First-principles data

1. TiVO$_4$ in P2$_1$/c: LAK net magnetization 0.17 Bohr magnetons per atom
2. TiFeO$_4$ in C222, +1.5% uniaxial strain along [110]: PBEsol net magnetization 0.00 Bohr magnetons per atom
3. Hf5Co4Ni in P4/mmm: r²SCAN+rVV10 net magnetization 0.35 Bohr magnetons per atom
4. Ag$_2$MnGeSe$_4$ in I-42m: PBE (remark: not the ground state) net magnetization 0.62 Bohr magnetons per atom
5. MoWRu4Co2 in P-6m2, +1% biaxial strain in the (0001) plane: revPBE net magnetization 0.41 Bohr magnetons per atom
6. VNbO$_4$ in I-4m2, +1% biaxial strain in the (100) plane: LDA net magnetization 0.30 Bohr magnetons per atom
7. MgMn$_2$Se$_3$ in Cmcm: PBE net magnetization 0.00 Bohr magnetons per atom
8. LaMn$_2$F$_{11}$ in I4/mcm: PBE+U net magnetization 0.00 Bohr magnetons per atom
9. SnZnTiTe$_4$ in R3m: rVV10 net magnetization 0.04 Bohr magnetons per atom
10. Ba$_4$FeNiO$_8$ in Pc, +0.75% biaxial strain in the (001) plane: PBE net magnetization 0.43 Bohr magnetons per atom
11. BaMnAsCl in Cm, +3.6% biaxial strain in the (001) plane, other dimensions held: rev-vdW-DF2 net magnetization 0.00 Bohr magnetons per atom
12. Li2Fe3NbO8 in R-3m: PBE (remark: not the ground state) net magnetization 1.00 Bohr magnetons per atom
13. LiCa$_3$VO$_6$ in R-3c: PBE+U net magnetization 0.00 Bohr magnetons per atom
14. titanite-type MnSi$_2$O$_5$, spins ferromagnetic: PBEsol net magnetization 0.62 Bohr magnetons per atom
15. cubic perovskite SrCoO$_3$: PBE net magnetization 0.52 Bohr magnetons per atom [lab value: saturation moment per atom 0.5 μB (cubic perovskite)]
16. Gd3MnB7 in Cmcm: PBE+U net magnetization 1.92 Bohr magnetons per atom
17. Li$_4$Fe$_4$As$_3$Bi in P4mm, spins alternating (100) planes: PBEsol net magnetization 0.00 Bohr magnetons per atom
18. paraelectric hexagonal ScMnO$_3$: r²SCAN net magnetization 0.80 Bohr magnetons per atom
19. Li$_3$Mn$_4$FeO$_8$ in P-1: PBE+U net magnetization 0.22 Bohr magnetons per atom
20. LaMnAu$_2$ in P4/mmm, +2% biaxial strain in the (001) plane, other dimensions held: revPBE net magnetization 1.03 Bohr magnetons per atom
21. PdNi in P-3m1, -3% biaxial strain in the (0001) plane, other dimensions held: r²SCAN net magnetization 0.52 Bohr magnetons per atom
22. Co3Pt2Cu3 in P-4m2, +2.25% uniaxial strain along [001]: TPSS net magnetization 0.76 Bohr magnetons per atom
23. L12 PdNi$_3$: WC net magnetization 0.60 Bohr magnetons per atom [lab value: Ni0.75Pd0.25 (alloy, Fm-3m): saturation moment per atom 0.59 μB]
24. antiperovskite Mn$_3$PdN in Pm-3m, spins ferromagnetic: r²SCAN net magnetization 2.22 Bohr magnetons per atom
25. VO$_2$ in Pnma: HSE06 net magnetization 0.33 Bohr magnetons per atom
26. GaFeO3 in R3c, on the lattice of InFeO3: SCAN net magnetization 1.00 Bohr magnetons per atom [lab value: unstrained GaFeO3 (orthorhombic Pc2_1n, Pna21): saturation moment per atom 0.09 μB (ceramic, 5 K, vibrating sample magnetometry)]
27. CrTiCN in Cm, +3.6% shear strain between [001] and [010]: r²SCAN net magnetization 0.00 Bohr magnetons per atom
28. YVZr$_2$ in P3m1: LDA net magnetization 0.28 Bohr magnetons per atom
29. Fe$_4$RhCo$_3$ in P4/mmm, at 9 GPa: PBEsol net magnetization 2.15 Bohr magnetons per atom
30. MnPTe$_3$ in C2/m, -3% biaxial strain in the (001) plane: vdW-DF net magnetization 0.00 Bohr magnetons per atom
31. FeVO$_3$ in R3c, -1.5% biaxial strain in the (0001) plane: r²SCAN net magnetization 1.14 Bohr magnetons per atom [lab value: unstrained FeVO3 (phase not stated): saturation moment per atom 0.03 μB (4.2 K, at 11 kG, weak net moment, vibrating coil magnetometer)]
32. Ag3NiB3O7 in P-1: r²SCAN net magnetization 0.14 Bohr magnetons per atom